Calculated properties

PET-OMat-S (machine-learned potential) predicts that Rb2InScSe4 in I-42m has an isotropic shear modulus μ (Hill approximation) of 9.37 GPa, a Young's modulus (Voigt–Reuss–Hill average) of 24.15 GPa, an elastic stiffness coefficient c11 of 32.60 GPa, an elastic stiffness coefficient c12 of 9.51 GPa, an elastic stiffness coefficient c13 of 7.72 GPa and an elastic stiffness coefficient c33 of 62.35 GPa.

GFN1-xTB (tight binding) predicts that hcp Ir in P63/mmc has an isotropic shear modulus μ (Hill approximation) of 69.41 GPa, a Young's modulus (Voigt–Reuss–Hill average) of 187.4 GPa, a total energy with respect to the face-centered cubic phase of 63.33 meV/atom, a Poisson's ratio ν_H in the Hill approximation of 0.350, a polycrystalline P-wave velocity of 3.813 km s⁻¹ and an isotropic aggregate V_S of 1.832 km s⁻¹. When Ir (Fm-3m) is measured, the shear modulus is 209 GPa (polycrystal, 298 K) and the Poisson's ratio is 0.26. When Ir (fcc, Fm-3m) is measured, the Young's modulus is 517 GPa (293 K, static), the longitudinal speed of sound is 5380 m/s, or 5.38 km/s (293 K) and the transverse speed of sound is 3050 m/s.

SevenNet-l3i5 (machine-learned potential) predicts that CHfSiV in R3m (remark: doubtful: it relaxed to a cell whose proportions differ from the given one's by over 8%) has an isotropic shear modulus μ (Hill approximation) of 74.27 GPa, a Young's modulus (Voigt–Reuss–Hill average) of 198.2 GPa, an elastic stiffness coefficient c11 of 291.9 GPa, an elastic stiffness coefficient c12 of 144.3 GPa, an elastic stiffness coefficient c13 of 152.5 GPa and an elastic stiffness coefficient c33 of 312.8 GPa.

SevenNet-l3i5 (machine-learned potential) predicts that GeHfO8SiSn in Imm2 has an isotropic shear modulus μ (Hill approximation) of 112.7 GPa, a Young's modulus (Voigt–Reuss–Hill average) of 288.4 GPa, a Poisson's ratio ν_H in the Hill approximation of 0.280, a polycrystalline P-wave velocity of 7.366 km s⁻¹, an isotropic aggregate V_S of 4.074 km s⁻¹ and a Debye temperature from elastic wave velocities of 612.9 K.

PBE predicts that δ-AlHO2 in Pmn2_1 has an isotropic shear modulus μ (Hill approximation) of 129.8 GPa, a Young's modulus (Voigt–Reuss–Hill average) of 302.5 GPa, a Poisson's ratio ν_H in the Hill approximation of 0.166, a polycrystalline P-wave velocity of 9.734 km s⁻¹ and an isotropic aggregate V_S of 6.162 km s⁻¹. In experiments on AlHO2 (Pmn21), the shear modulus is 145.2 GPa (single crystal, Brillouin scattering), the longitudinal speed of sound is 10.04 km/s (single crystal, 295 K, Brillouin scattering) and the transverse speed of sound is 6.41 km/s (single crystal, 295 K, Brillouin scattering).

SevenNet-0 (machine-learned potential) gives Zn4SnSiO8 in I-4 (on the lattice of Zn4GeSiO8) an isotropic shear modulus μ (Hill approximation) of 22.20 GPa, a Young's modulus (Voigt–Reuss–Hill average) of 62.04 GPa, an elastic stiffness coefficient c11 of 109.0 GPa, an elastic stiffness coefficient c12 of 92.59 GPa, an elastic stiffness coefficient c13 of 95.01 GPa and an elastic stiffness coefficient c33 of 134.7 GPa.

MACE-MPA-0 (machine-learned potential) gives the cesium rubidium osmium oxide CsRbOs4O12 in I-4m2 (remark: doubtful) an isotropic shear modulus μ (Hill approximation) of 58.64 GPa, a Young's modulus (Voigt–Reuss–Hill average) of 150.7 GPa, an elastic stiffness coefficient c11 of 201.7 GPa, an elastic stiffness coefficient c12 of 61.03 GPa, an elastic stiffness coefficient c13 of 87.02 GPa and an elastic stiffness coefficient c33 of 176.3 GPa.

PET-OMat-S (machine-learned potential) predicts that intermetallic MnFe4Co3 in Pm has an isotropic shear modulus μ (Hill approximation) of 84.95 GPa, a Young's modulus (Voigt–Reuss–Hill average) of 216.2 GPa, a Poisson's ratio ν_H in the Hill approximation of 0.273, a polycrystalline P-wave velocity of 5.748 km s⁻¹, an isotropic aggregate V_S of 3.213 km s⁻¹ and a Debye temperature from elastic wave velocities of 472.1 K.

EAM (force field) gives Co2Pd2Fe in R3m an isotropic shear modulus μ (Hill approximation) of 55.74 GPa, a Young's modulus (Voigt–Reuss–Hill average) of 151.0 GPa, an elastic stiffness coefficient c11 of 273.0 GPa, an elastic stiffness coefficient c12 of 136.6 GPa, an elastic stiffness coefficient c13 of 114.6 GPa and an elastic stiffness coefficient c33 of 277.6 GPa.

MACE-MPA-0+D3(BJ) (machine-learned potential) gives the titanium tin sulfide TiSnS4 in P3m1 an isotropic shear modulus μ (Hill approximation) of 25.79 GPa, a Young's modulus (Voigt–Reuss–Hill average) of 65.13 GPa, an elastic stiffness coefficient c11 of 139.6 GPa, an elastic stiffness coefficient c12 of 39.60 GPa, an elastic stiffness coefficient c13 of 14.42 GPa and an elastic stiffness coefficient c33 of 51.85 GPa.

MACE-MPA-0+D3(BJ) (machine-learned potential) gives the strontium tin lead oxide Sr2SnPbO6 in Fm-3m an isotropic shear modulus μ (Hill approximation) of 67.77 GPa, a Young's modulus (Voigt–Reuss–Hill average) of 174.2 GPa, an elastic stiffness coefficient c11 of 265.7 GPa, an elastic stiffness coefficient c12 of 69.75 GPa, an elastic stiffness coefficient c44 of 52.76 GPa and a Poisson's ratio ν_H in the Hill approximation of 0.285.

r2SCAN+rVV10 gives SnO in Pmn21 an isotropic shear modulus μ (Hill approximation) of 15.47 GPa, a Young's modulus (Voigt–Reuss–Hill average) of 37.54 GPa, an energy relative to the P4/nmm phase of 91.54 meV/atom and a Poisson's ratio ν_H in the Hill approximation of 0.213.

MACE-MPA-0 (machine-learned potential) gives half-Heusler FeSbTa an isotropic shear modulus μ (Hill approximation) of 68.03 GPa, a Young's modulus (Voigt–Reuss–Hill average) of 185.5 GPa, an elastic stiffness coefficient c11 of 352.6 GPa, an elastic stiffness coefficient c12 of 163.3 GPa, an elastic stiffness coefficient c44 of 54.42 GPa and a Poisson's ratio ν_H in the Hill approximation of 0.363.

GFN1-xTB (tight binding) gives HfSi5N8 in I-4 (remark: doubtful: the cell is unstable against strain in DFT) an isotropic shear modulus μ (Hill approximation) of 66.24 GPa, a Young's modulus (Voigt–Reuss–Hill average) of 177.9 GPa, an elastic stiffness coefficient c11 of 252.6 GPa, an elastic stiffness coefficient c12 of 170.4 GPa, an elastic stiffness coefficient c13 of 152.8 GPa and an elastic stiffness coefficient c33 of 246.6 GPa.

MACE-MPA-0 (machine-learned potential) predicts that the chromium tungsten vanadium nitride Cr2WVN4 in P3m1 has an isotropic shear modulus μ (Hill approximation) of 117.5 GPa, a Young's modulus (Voigt–Reuss–Hill average) of 307.9 GPa, an elastic stiffness coefficient c11 of 446.3 GPa, an elastic stiffness coefficient c12 of 192.7 GPa, an elastic stiffness coefficient c13 of 171.3 GPa and an elastic stiffness coefficient c33 of 468.2 GPa.

PET-OMAD-S (machine-learned potential) predicts that intermetallic LiPtCd2 in Fm-3m (on the lattice of LiPtIn2) has an isotropic shear modulus μ (Hill approximation) of 21.04 GPa, a Young's modulus (Voigt–Reuss–Hill average) of 58.05 GPa, an elastic stiffness coefficient c11 of 86.16 GPa, an elastic stiffness coefficient c12 of 77.17 GPa, an elastic stiffness coefficient c44 of 50.63 GPa and a Poisson's ratio ν_H in the Hill approximation of 0.379.

SevenNet-l3i5 (machine-learned potential) predicts that Al4As3P in Cm has an isotropic shear modulus μ (Hill approximation) of 32.98 GPa, a Young's modulus (Voigt–Reuss–Hill average) of 85.74 GPa, a Poisson's ratio ν_H in the Hill approximation of 0.300, a Vickers hardness predicted by an empirical model of 4.980 GPa, a polycrystalline P-wave velocity of 5.894 km s⁻¹ and an isotropic aggregate V_S of 3.151 km s⁻¹.

SevenNet-0 (machine-learned potential) predicts that Ca3BaO in Pm-3m has an isotropic shear modulus μ (Hill approximation) of 8.78 GPa, a Young's modulus (Voigt–Reuss–Hill average) of 23.79 GPa, an elastic stiffness coefficient c11 of 30.11 GPa, an elastic stiffness coefficient c12 of 26.05 GPa and an elastic stiffness coefficient c44 of 20.52 GPa.

MACE-MPA-0 (machine-learned potential) gives CCr2N3Ta2 in C2/m an isotropic shear modulus μ (Hill approximation) of 114.5 GPa, a Young's modulus (Voigt–Reuss–Hill average) of 287.2 GPa, a Poisson's ratio ν_H in the Hill approximation of 0.254, a polycrystalline P-wave velocity of 5.515 km s⁻¹, an isotropic aggregate V_S of 3.167 km s⁻¹ and a Debye temperature from elastic wave velocities of 495.3 K.

PET-OMAD-S (machine-learned potential) gives BGaSb2 in P-4m2 an isotropic shear modulus μ (Hill approximation) of 38.18 GPa, a Young's modulus (Voigt–Reuss–Hill average) of 96.76 GPa, an elastic stiffness coefficient c11 of 125.1 GPa, an elastic stiffness coefficient c12 of 28.59 GPa, an elastic stiffness coefficient c13 of 50.78 GPa and an elastic stiffness coefficient c33 of 113.1 GPa.

PET-MAD-S 1.6 (machine-learned potential) predicts that Ca3F3N in Pm-3m has an isotropic shear modulus μ (Hill approximation) of 58.46 GPa, a Young's modulus (Voigt–Reuss–Hill average) of 141.8 GPa, an elastic stiffness coefficient c11 of 184.4 GPa, an elastic stiffness coefficient c12 of 31.13 GPa and an elastic stiffness coefficient c44 of 48.71 GPa.

PBE gives 3C-CSi an isotropic shear modulus μ (Hill approximation) of 186.9 GPa, a Young's modulus (Voigt–Reuss–Hill average) of 433.6 GPa, an elastic stiffness coefficient c11 of 383.4 GPa, an elastic stiffness coefficient c12 of 126.8 GPa and an elastic stiffness coefficient c44 of 240.6 GPa. In experiments on it, the shear modulus is 192 GPa (zinc blende (3C, beta), quoted earlier experiment), the Young's modulus is 480 GPa (β, zincblende), the C11 is 390 GPa (cubic), the C12 is 142 GPa (β, single crystal, 298 K) and the C44 is 256 GPa (β, single crystal, 298 K).

PBEsol predicts that Ag2O3Si in Cmcm (remark: doubtful: the cell is unstable against strain in DFT) has an isotropic shear modulus μ (Hill approximation) of 22.85 GPa, a Young's modulus (Voigt–Reuss–Hill average) of 62.04 GPa, a Poisson's ratio ν_H in the Hill approximation of 0.357, a polycrystalline P-wave velocity of 4.258 km s⁻¹, an isotropic aggregate V_S of 2.005 km s⁻¹ and a Debye temperature from elastic wave velocities of 277.4 K.

MACE-MPA-0 (machine-learned potential) predicts that the aluminum indium gallium oxide AlInGa2O6 in P-3m1 has an isotropic shear modulus μ (Hill approximation) of 70.99 GPa, a Young's modulus (Voigt–Reuss–Hill average) of 187.7 GPa, an elastic stiffness coefficient c11 of 268.4 GPa, an elastic stiffness coefficient c12 of 174.9 GPa, an elastic stiffness coefficient c13 of 106.2 GPa and an elastic stiffness coefficient c33 of 273.3 GPa.

PET-OMat-S (machine-learned potential) predicts that Sr3Nb2S7 in C2/m has an isotropic shear modulus μ (Hill approximation) of 26.31 GPa, a Young's modulus (Voigt–Reuss–Hill average) of 70.24 GPa, a Poisson's ratio ν_H in the Hill approximation of 0.335, a polycrystalline P-wave velocity of 5.228 km s⁻¹, an isotropic aggregate V_S of 2.607 km s⁻¹ and a Debye temperature from elastic wave velocities of 301.6 K.

PET-OMat-S (machine-learned potential) predicts that Li2VSbO6 in P4/m has an isotropic shear modulus μ (Hill approximation) of 98.73 GPa, a Young's modulus (Voigt–Reuss–Hill average) of 243.5 GPa, an elastic stiffness coefficient c11 of 246.9 GPa, an elastic stiffness coefficient c12 of 118.4 GPa, an elastic stiffness coefficient c13 of 61.94 GPa and an elastic stiffness coefficient c33 of 400.2 GPa.

r2SCAN predicts that Al2PN in P-4m2 has an isotropic shear modulus μ (Hill approximation) of 71.49 GPa, a Young's modulus (Voigt–Reuss–Hill average) of 181.2 GPa, an elastic stiffness coefficient c11 of 225.8 GPa, an elastic stiffness coefficient c12 of 68.18 GPa, an elastic stiffness coefficient c13 of 101.3 GPa and an elastic stiffness coefficient c33 of 176.3 GPa.

MACE-MPA-0 (machine-learned potential) gives the zinc indium scandium oxide Zn3InScO6 in R3m an isotropic shear modulus μ (Hill approximation) of 46.24 GPa, a Young's modulus (Voigt–Reuss–Hill average) of 124.0 GPa, an elastic stiffness coefficient c11 of 203.8 GPa, an elastic stiffness coefficient c12 of 121.4 GPa, an elastic stiffness coefficient c13 of 77.46 GPa and an elastic stiffness coefficient c33 of 208.0 GPa.

PET-OMat-S (machine-learned potential) gives IrCoSi4 in R-3m an isotropic shear modulus μ (Hill approximation) of 46.33 GPa, a Young's modulus (Voigt–Reuss–Hill average) of 127.2 GPa, an elastic stiffness coefficient c11 of 223.8 GPa, an elastic stiffness coefficient c12 of 110.7 GPa, an elastic stiffness coefficient c13 of 158.6 GPa and an elastic stiffness coefficient c33 of 214.7 GPa.

rigid-ion Morse (force field) predicts that the magnesium zinc oxide MgZnO2 in Cm has an isotropic shear modulus μ (Hill approximation) of 34.08 GPa and a Young's modulus (Voigt–Reuss–Hill average) of 94.22 GPa.

SevenNet-l3i5 (machine-learned potential) gives C3O8Si in C2 an isotropic shear modulus μ (Hill approximation) of 74.47 GPa, a Young's modulus (Voigt–Reuss–Hill average) of 167.9 GPa, a Poisson's ratio ν_H in the Hill approximation of 0.127, a polycrystalline P-wave velocity of 7.731 km s⁻¹, an isotropic aggregate V_S of 5.052 km s⁻¹ and a Debye temperature from elastic wave velocities of 789.3 K.

SevenNet-l3i5+D3(BJ) (machine-learned potential) predicts that the scandium indium oxide ScIn3O6 in R32 (R32 order with 50% unlike pairs) has an isotropic shear modulus μ (Hill approximation) of 61.63 GPa, a Young's modulus (Voigt–Reuss–Hill average) of 164.1 GPa, a max. Γ phonon freq. (computed cell) of 596.4 1/cm, a total-energy difference E − E(ordered R3) of 1.155 meV/atom, a Poisson's ratio ν_H in the Hill approximation of 0.331 and a polycrystalline P-wave velocity of 6.207 km s⁻¹.